Computed values

lithium scandate (No. 141) by GW (G0W0@r2SCAN) => calculated VBM–CBM gap 6.39 eV
Ga3La2Ca (No. 123) by MACE-MPA-0 (machine-learned potential) (remark: without LO-TO splitting) => highest optical phonon frequency at Γ 177 1/cm
PtTa2W (No. 123) by EAM (force field) (remark: doubtful: it relaxed to a cell whose proportions differ from the given one's by over 8%; without LO-TO splitting) => highest optical phonon frequency at Γ 172 1/cm
beta-vanadium pentoxide, +2.4% biaxial strain in the (001) plane by HSE06+D3(BJ) => calculated lowest direct bandgap 3.342 eV, E(ε) − E(0) 9.112 meV/atom, direction-averaged in-plane stress σ_ip (positive for tension) 5.071 GPa; vs observed: unstrained V2O5 (Pmmn): smallest direct gap = 2.3 eV (powder, diffuse reflectance)